DFT results

| crystal | symmetry | theory | result | observed |
|---|---|---|---|---|
| ε-Ti2N | P4_2/mnm | PET-OMat-S (machine-learned potential) | energy of formation -1.37 eV/atom | formation enthalpy = -397.4 kJ/mol (handbook value quoted as experimental) |
| TiRh8 | I4/mmm | PBEsol | calculated band gap 0.00 eV | - |
| TaMnIr2 | P4/mmm | PBEsol+DMFT | largest lasting moment of a d shell in the paramagnet 1.982 μB; largest instantaneous moment of a d shell 2.661 μB | - |
| Ca3AgGa3Sn2 | P-62m | r2SCAN | density of states within about 0.2 eV of the Fermi level 0.228 states/eV per atom | - |